crystal, space group, case, theory, result, observed
cubic Mg3BPb, Pm-3m, -, PBEsol, density 4.864 g/cm³; mean distance to the nearest neighbour 2.507 Å; lattice constant a 4.631 Å; mean distance from the Mg site to its 2 nearest neighbours 2.315 Å, -
zinc-blende ZnS, F-43m, +2% biaxial strain in the (001) plane, PBEsol, density 4.164 g/cm³; mean distance to the nearest neighbour 2.329 Å; shortest distance from S to its first shell of neighbours 2.329 Å; longest distance from S to its first shell of neighbours 2.329 Å, "unstrained ZnS (zincblende, F-43m): density 4.102 g/cm³ (298 K, given as specific gravity)"
tetragonal HfSiO, P4/nmm, -, PBEsol, density 9.696 g/cm³; mean distance to the nearest neighbour 2.207 Å; lattice constant a 3.262 Å; lattice constant c 7.163 Å; mean distance from the O site to its 5 nearest neighbours 2.336 Å, -
cubic Pt, Fm-3m, "(001) biaxial strain, ε = +3%", PBEsol, density 21.25 g/cm³; mean distance to the nearest neighbour 2.753 Å; shortest distance from Pt to its first shell of neighbours 2.753 Å; longest distance from Pt to its first shell of neighbours 2.854 Å; strain normal to the (001) plane -4.408 %, unstrained Pt (Fm-3m): density 21.4 g/cm³ (at STP)
cubic SrTl, Pm-3m, -, PBEsol, density 7.497 g/cm³; mean distance to the nearest neighbour 3.476 Å; lattice constant a 4.014 Å; mean distance from the Sr site to its 8 nearest neighbours 3.476 Å, a = 4.024 Å (CsCl type)
tetragonal YRu2Si2, I4/mmm, -, PBEsol, density 7.091 g/cm³; mean distance to the nearest neighbour 2.514 Å; lattice constant a 4.137 Å; lattice constant c 9.502 Å; mean distance from the Y site to its 18 nearest neighbours 3.203 Å, "a = 4.158, c = 9.546 Å (ThCr2Si2-type body-centered tetragonal, quoted experimental structure)"
Pb3GeO8, Immm, -, PBEsol, density 8.786 g/cm³; mean distance to the nearest neighbour 2.010 Å; lattice constant a 6.554 Å; lattice constant b 6.885 Å; lattice constant c 6.887 Å; mean distance from Pb to its 6 nearest neighbours 2.169 Å, -
tetragonal PtAg, I41/amd, -, PBEsol, density 16.01 g/cm³; mean distance to the nearest neighbour 2.790 Å; lattice constant a 4.042 Å; lattice constant c 7.695 Å; mean distance from the Ag site to its 12 nearest neighbours 2.813 Å, -
δ′-LiAl3, Pm-3m, -, PBEsol, density 2.276 g/cm³; mean distance to the nearest neighbour 2.830 Å; lattice constant a 4.002 Å; mean distance from the Al site to its 12 nearest neighbours 2.830 Å, a = 4.01 Å (δ' (L12))
hawleyite (CdS), -, -, PBEsol, density 4.874 g/cm³; mean distance to the nearest neighbour 2.519 Å; lattice constant a 5.817 Å; shortest distance from Cd to another atom 2.519 Å, "density 4.82 g/cm³ (cubic), a = 5.818 Å"
rhombohedral ZrNbSi2, R-3m, -, PBEsol, density 5.631 g/cm³; mean distance to the nearest neighbour 2.585 Å; lattice constant a 3.669 Å; lattice constant c 18.24 Å; mean distance from the Nb site to its 6 nearest neighbours 2.563 Å, -
cubic Hf4C3N, Pm-3m, -, PBEsol, density 13.19 g/cm³; mean distance to the nearest neighbour 2.291 Å; lattice constant a 4.582 Å; mean distance from C to its 6 nearest neighbours 2.291 Å; mean distance from N to its 6 nearest neighbours 2.291 Å, -
AlNbC, R3m, -, r²SCAN, density 5.789 g/cm³; mean distance to the nearest neighbour 2.094 Å; lattice constant a 3.103 Å; lattice constant c 13.61 Å; mean distance from the Al site to its 3 nearest neighbours 2.014 Å, -
tetragonal Pd2GeSi, P4/mmm, -, PBEsol, density 8.824 g/cm³; mean distance to the nearest neighbour 2.612 Å; lattice constant a 2.973 Å; mean distance from the Pd site to its 14 nearest neighbours 2.864 Å, -
cubic ZnTe, F-43m, -, PBEsol, density 5.726 g/cm³; mean distance to the nearest neighbour 2.629 Å; lattice constant a 6.072 Å; mean distance from the Te site to its 4 nearest neighbours 2.629 Å, "density 5.641 g/cm³ (sphalerite type, 298 K, X-ray diffraction), a = 6.082 Å (zincblende, 298 K)"
rocksalt ScAs, -, "(001) biaxial strain, ε = -1%", PBEsol, density 5.114 g/cm³; mean distance to the nearest neighbour 2.678 Å; shortest distance from As to its first shell of neighbours 2.678 Å; longest distance from As to its first shell of neighbours 2.713 Å; strain normal to the (001) plane 0.300 %, -
cubic Sr4Te3O, Pm-3m, -, PBEsol, density 4.766 g/cm³; mean distance to the nearest neighbour 3.196 Å; lattice constant a 6.391 Å; mean distance from O to its 6 nearest neighbours 3.196 Å; mean distance from Te to its 6 nearest neighbours 3.196 Å, -
ZnSe, P63/mmc, -, PBEsol, density 6.493 g/cm³; mean distance to the nearest neighbour 2.643 Å; lattice constant a 3.748 Å; lattice constant c 6.068 Å; shortest distance from Zn to another atom 2.643 Å, ZnSe (F-43m): density 5.27 g/cm³ (300 K)
cubic ScPt2, Fd-3m, -, PBEsol, density 14.12 g/cm³; mean distance to the nearest neighbour 2.776 Å; lattice constant a 7.425 Å; mean distance from the Pt site to its 6 nearest neighbours 2.625 Å, -
RbYS2, R-3m, -, PBEsol, density 3.745 g/cm³; mean distance to the nearest neighbour 2.877 Å; lattice constant a 4.019 Å; lattice constant c 22.68 Å; mean distance from the Rb site to its 6 nearest neighbours 3.278 Å, a = 4.044 Å (X-ray diffraction)
cubic Zn4S3O, P-43m, -, PBEsol, density 4.520 g/cm³; mean distance to the nearest neighbour 2.140 Å; lattice constant a 5.159 Å; mean distance from S to its 4 nearest neighbours 2.305 Å; mean distance from O to its 4 nearest neighbours 2.041 Å, -
orthorhombic TaWAl6, Cmmm, -, PBEsol, density 7.187 g/cm³; mean distance to the nearest neighbour 2.693 Å; lattice constant a 5.388 Å; lattice constant b 8.375 Å; lattice constant c 5.394 Å; mean distance from the Ta site to its 12 nearest neighbours 2.787 Å, -
Sn3PbSe4, Pm-3m, -, PBEsol, density 6.811 g/cm³; mean distance to the nearest neighbour 2.992 Å; lattice constant a 5.985 Å; mean distance from Pb to its 6 nearest neighbours 2.992 Å; mean distance from Sn to its 6 nearest neighbours 2.992 Å, -
tetragonal Ta2NbRu3, P4/mmm, -, PBEsol, density 13.46 g/cm³; mean distance to the nearest neighbour 2.684 Å; lattice constant a 3.040 Å; lattice constant c 10.12 Å; mean distance from the Ta site to its 8 nearest neighbours 2.680 Å, -
rhombohedral CdI2, R-3m, -, PBE+D3(BJ), density 5.693 g/cm³; mean distance to the nearest neighbour 2.998 Å; lattice constant a 4.242 Å; lattice constant c 20.56 Å; mean distance from the I site to its 3 nearest neighbours 2.998 Å, "CdI2 (α (C6), P-3m1): density 5.67 g/cm³"
zincblende AlAs, F-43m, +1.5% strain applied along the [110] axis, PBEsol, density 3.669 g/cm³; mean distance to the nearest neighbour 2.460 Å; shortest distance from As to its first shell of neighbours 2.460 Å; longest distance from As to its first shell of neighbours 2.471 Å; mean transverse strain -0.390 %, "unstrained AlAs (zincblende, F-43m): density 3.76 g/cm³"
cubic B4Sb3P, P-43m, -, PBEsol, density 5.659 g/cm³; mean distance to the nearest neighbour 2.106 Å; lattice constant a 5.052 Å; mean distance from P to its 4 nearest neighbours 2.020 Å; mean distance from Sb to its 4 nearest neighbours 2.249 Å, -
NaCl-type NaBr, -, -2% strain applied along the [001] axis, r²SCAN, density 3.319 g/cm³; mean distance to the nearest neighbour 2.907 Å; shortest distance from Na to its first shell of neighbours 2.907 Å; longest distance from Na to its first shell of neighbours 2.976 Å; mean transverse strain 0.328 %, "unstrained NaBr (NaCl structure, Fm-3m): density 3.2 g/cm³"
CsK3H4, Pm-3m, -, PBEsol, density 2.123 g/cm³; mean distance to the nearest neighbour 2.919 Å; lattice constant a 5.837 Å; mean distance from K to its 6 nearest neighbours 2.919 Å; mean distance from Cs to its 6 nearest neighbours 2.919 Å, -
cubic Laves phase LuAl2, Fd-3m, -, PBEsol, density 6.717 g/cm³; mean distance to the nearest neighbour 2.871 Å; lattice constant a 7.679 Å; mean distance from the Al site to its 6 nearest neighbours 2.715 Å, "density 6.552 g/cm³ (X-ray density), a = 7.742 Å (powder XRD)"
trigonal ScInAlN3, P3m1, -, PBEsol, density 5.932 g/cm³; mean distance to the nearest neighbour 2.169 Å; lattice constant a 3.119 Å; lattice constant c 7.601 Å; mean distance from the Al site to its 6 nearest neighbours 2.118 Å, -
Nb2C, P-3m1, -, PBEsol, density 7.926 g/cm³; mean distance to the nearest neighbour 2.180 Å; lattice constant a 3.110 Å; lattice constant c 4.947 Å; mean distance from the Nb site to its 3 nearest neighbours 2.180 Å, "density 7.86 g/cm³ (Mo2C type, pycnometer), a = 3.122, c = 4.964 Å (Mo2C type)"